langbeinite-type K2Ni2(SO4)3: theory against experiment

Volume
- experiment: 12.55 Å³/atom (diffraction)
- calculated, r²SCAN+U: 12.59 Å³/atom